Calculated properties

formula	symmetry	case	method	remark	result	experiment
C14 Laves phase BaNa2	-	-	r2SCAN	-	photon-energy span of the hyperbolic band 0.00 eV; chroma 9; L* 89; CIELAB a* -3; b* value 9; minimum ħω_p over polarizations 1.90 eV	-
trigonal Mo6SiP8	#157	-	r2SCAN	-	average volume per atom 16 Å³/atom	-
tetragonal Ce3GeO8	#121	-	r2SCAN	-	maximum thickness-mode coupling k_t² for longitudinal bulk acoustic waves 2.1 %; piezoelectric charge coefficient d33 along the direction of its maximum 13.7 pC/N; highest longitudinal piezoelectric stress constant 1.18 C/m²; max. clamped-film piezoelectric constant e31,f 1.65 C/m²; g33,max 46.3 mV m/N; highest thin-film figure of merit for energy harvesting (e31,f²/ε) 9.8 GPa	-
Nd3Cu4Sn4	Immm	-	r2SCAN	4f moments left out	magnetization M 0.0 μB per atom	-
tetragonal Tl3Sc5	#140	-	r2SCAN	-	average volume per atom 24 Å³/atom	-
orthorhombic HgHf3N	#63	-	r2SCAN+rVV10, from the Fermi surface	-	average unscreened plasma frequency 3.69 eV	-
trigonal InSeCl	#156	-	r2SCAN+rVV10	-	mass per unit volume 4.21 g cm⁻³; ΔE vs. competing phases 77 meV/atom; atomisation energy per atom 3.19 eV atom⁻¹	InSeCl (CdCl2 type, R-3m): density = 4.52 g/cm³ (experimental density, not X-ray)
Li3Cu2SbO6	C2/m	compare: mixture	PBEsol	-	electronic band gap from the PBE functional revised for solids (PBEsol) 0.72 eV	-
trigonal Mo2HgPbS4	#164	-	r2SCAN	-	formation energy -0.7 eV atom⁻¹	-
monoclinic Zr2PdSe2S2	#6	-	r2SCAN	-	lightest principal electron mass 0.46 m₀; largest principal value of the conduction-band effective mass tensor 1.17 m₀; electron density-of-states effective mass 1.00 m₀; vertical energy gap from the conduction band edge to the next band up 0.09 eV; minimum energy separation to the next conduction band for states near the CBM 0.03 eV; minimum eigenvalue of the hole effective-mass tensor 0.47 m₀	-
CuNbCl6	R3	-	r2SCAN+D4	-	magnetization M 0.0 μB per atom	-
tetragonal BaNa4As2Se	#140	-	r2SCAN+rVV10	-	formation energy -0.9 eV atom⁻¹	-
rhombohedral Lu2BO3F3	#155	-	r2SCAN	-	total (electronic + ionic) dielectric constant 10	-
RbGeBr3	R3m	-	optB86b-vdW	-	formation energy -1.1 eV atom⁻¹	-
K3BC2N2	Cm	-	r2SCAN	-	total (electronic + ionic) dielectric constant 7	-
cubic GaLuF6	#225	-	r2SCAN	-	high-frequency dielectric constant ε∞ 2.00; minimum optical phonon frequency at q = 0 -35 1/cm; highest zone-centre vibrational frequency including the LO shift 664 1/cm	-
cubic Bi3Ba	#221	-	PBEsol, Reuss's bound at 300 K	-	PBEsol-calculated K_Reuss at 300 K 41 GPa	-
triclinic Tl2Se3P2F12	#1	-	r2SCAN+rVV10	-	average volume per atom 18 Å³/atom	-
cubic CdS	#223	-	r2SCAN	-	formation energy -0.7 eV atom⁻¹	CdS (P63mc): formation enthalpy = -161.9 kJ/mol (single crystal, 298 K)
KInP2S6	R3	-	r2SCAN+rVV10	-	theoretical minimum direct band gap 2.67 eV	-
rhombohedral Tl3SbS3	#160	-	HSE06	-	theoretical Eg 1.1 eV	band gap = 1.78 eV (optical spectroscopy)
3R-WSe2	-	-	optB86b-vdW	-	formation energy -0.6 eV atom⁻¹	WSe2 (P63/mmc): formation enthalpy = -190.2 kJ/mol (298.15 K, third-law evaluation of vapour pressures at 1173-1423 K, uncertainty 10 kJ/mol, Knudsen effusion)
orthorhombic BaTl2Br4	#59	-	r2SCAN+rVV10	-	minimum energy separation to the next conduction band for states near the CBM 0.31 eV; minimum splitting between the top two valence bands near the VBM 0.00 eV; mean in-plane effective mass of holes mh* 0.59 m₀	-
hexagonal TaTlSe2	#187	-	r2SCAN	-	average volume per atom 24 Å³/atom	-